DFT results

Crystal, Symmetry, Case, Functional, Atomic volume [Å³ per atom], expt.
cubic perovskite YAlO3, Pm-3m, -, r²SCAN, 10.0, YAlO3 (P63/mmc): volume 12.34 Å³/atom (diffraction)
ZrTiNb4N6, C2, +0.8% biaxial strain in the (001) plane, r²SCAN, 10.9, -
TlInSSe, "R3m, rhombohedral", -, SevenNet-l3i5 (machine-learned potential), 26.3, -
BaSrZr2O6, "Amm2, orthorhombic", "biaxial ε_∥ = -1.5%, (010) plane", PET-OMat-S (machine-learned potential), 14.6, -
IrCu7, "P4/mmm, tetragonal", uniaxial strain ε = +1.5% along [110], SevenNet-l3i5 (machine-learned potential), 12.4, -
cubic Laves phase HfZn2, -, -, PET-OMat-S (machine-learned potential), 16.5, volume 16.34 Å³/atom (diffraction)
Heusler MnCo2Ge, -, -, PET-OMat-S (machine-learned potential), 11.8, -
hexagonal chromium disilicide, -, at 3 GPa, optB88-vdW, 11.8, CrSi2 (P6422) at ambient pressure: volume 12.02 Å³/atom (diffraction)